DFT results

With PET-OMAD-S (machine-learned potential), we obtain for Al4As7Ga4Sb in Pm (uniaxial strain ε = -2% along [001]) an atomic volume of 23.2 Å^3/atom.
With DFT (PBEsol), we obtain for Ge4SnSe5 in I4/mmm an atomic volume of 22.6 Å^3/atom.
With PET-OMAD-S (machine-learned potential), we obtain for GeSiSn in Imm2 (uniaxial strain ε = +2% along [100]) an atomic volume of 25.5 Å^3/atom.
Calculations on ClMg2P in R3m ((0001) in-plane biaxial strain of +1.2%) with DFT (PBE) yield an atomic volume of 26.3 Å^3/atom.
With DFT (PBE), we obtain for Zr3TiMn8 in P3m1 an atomic volume of 13.9 Å^3/atom.
With DFT (PBEsol), we obtain for Al3InP4 in P-43m (uniaxial strain ε = +0.5% along [001]) an atomic volume of 21.6 Å^3/atom.
Calculations on HfO6SnSr2 in P4/mmm (under 6 GPa) with DFT (LDA) yield an atomic volume of 12.8 Å^3/atom.
Experimentally, Bi2Pt (Pa-3) has a volume of 25.08 Å³/atom (diffraction). Calculations on Bi2Pt in P31m with DFT (PBEsol) yield an atomic volume of 25.6 Å^3/atom.
With PET-OMat-S (machine-learned potential), we obtain for Al5Cu2IrNi2 in Cm ((001) in-plane biaxial strain of +2%) an atomic volume of 14.2 Å^3/atom.
With DFT (PBEsol), we obtain for GeSi6Sn in P-42m an atomic volume of 22.3 Å^3/atom.
Calculations on BaPb4Sr3 in Cm ((001) in-plane biaxial strain of +0.5%) with PET-MAD-S 1.6 (machine-learned potential) yield an atomic volume of 38.5 Å^3/atom.
Calculations on PbSi3C6 in R3m with rev-vdW-DF2 yield an atomic volume of 11.2 Å^3/atom.
With DFT (r2SCAN), we obtain for AsNbPTa in Imm2 (uniaxial strain ε = +0.8% along [010]) an atomic volume of 16.7 Å^3/atom.
Calculations on CaFe2HfO6 in R32 with MACE-MPA-0 (machine-learned potential) yield an atomic volume of 11.4 Å^3/atom.
With PBE+D3(BJ), we obtain for CuGaPCl in Pmm2 an atomic volume of 20.5 Å^3/atom.
With SevenNet-l3i5 (machine-learned potential), we obtain for F6HgMnRb2 in Fm-3m an atomic volume of 17.7 Å^3/atom.
In experiments on Ba2O4Ti (P21/c), the volume is 17.61 Å³/atom (diffraction). With CHGNet 0.3.0 (machine-learned potential), we obtain for Ba2O4Ti in I4/mmm an atomic volume of 15.9 Å^3/atom.
Calculations on B4CoFe3 in Pm with MACE-MPA-0 (machine-learned potential) yield an atomic volume of 7.8 Å^3/atom.
Experiment gives AlO3Sc (Pnma) a volume of 9.30 Å³/atom (283 K, diffraction). Calculations on AlO3Sc in R3c with DFT (PBE) yield an atomic volume of 10.1 Å^3/atom.
Experimentally, NaO2Y (C2/c) has a volume of 13.62 Å³/atom (diffraction). Calculations on NaO2Y in R-3m with DFT (PBE) yield an atomic volume of 14.1 Å^3/atom.
Calculations on NbTa in Cmmm with DFT (PBE) yield an atomic volume of 18.2 Å^3/atom.
With DFT (PBEsol), we obtain for CaBe2Ge2-type As2Pt2Sr ((100) in-plane biaxial strain of -2.4%) an atomic volume of 19.3 Å^3/atom.
Calculations on MnRuCo2Pt2Ni2 in P4/mmm (-3.6% biaxial strain in the (001) plane) with SevenNet-0 (machine-learned potential) yield an atomic volume of 12.5 Å^3/atom.
Calculations on Al2GaIn3N6 in P3m1 ((10-10) in-plane biaxial strain of +1%) with DFT (PBEsol) yield an atomic volume of 13.2 Å^3/atom.
With PBE+D3, we obtain for Cd2ZnSTe2 in Imm2 an atomic volume of 29.4 Å^3/atom.
With rigid-ion Morse (force field), we obtain for Cu2O2Sr in I41/amd (remark: doubtful: it relaxed to a cell whose proportions differ from the given one's by over 8%) an atomic volume of 13.7 Å^3/atom.
Measurements on unstrained Se (P3221) find a volume of 27.10 Å³/atom (diffraction). Calculations on trigonal Se (uniaxial strain ε = -1% along [11-20]) with DFT (LDA) (remark: doubtful: it relaxed to a cell whose proportions differ from the given one's by over 8%) yield an atomic volume of 22.8 Å^3/atom.
As measured, O2Zr (Fm-3m) has a volume of 10.99 Å³/atom (diffraction). Calculations on cubic O2Zr in Fm-3m with LAK yield an atomic volume of 11.3 Å^3/atom.
When AlCu (C2/m) is measured, the volume is 14.03 Å³/atom (diffraction). Calculations on AlCu in Pm-3m with PET-OMAD-S (machine-learned potential) yield an atomic volume of 12.9 Å^3/atom.
As measured, unstrained FeNi3 (Pm-3m) has a volume of 11.14 Å³/atom (diffraction). Calculations on FeNi3 in I4/mmm (uniaxial strain ε = -0.75% along [110]) with EAM (force field) yield an atomic volume of 10.5 Å^3/atom.
Calculations on In3P2Sb in P3m1 with SevenNet-0 (machine-learned potential) yield an atomic volume of 29.6 Å^3/atom.
Measurements on unstrained CuGaSe2 (I-42d) find a volume of 21.76 Å³/atom (293 K, diffraction). With DFT (PBEsol), we obtain for chalcopyrite CuGaSe2 ((001) in-plane biaxial strain of +1.6%) an atomic volume of 22.0 Å^3/atom.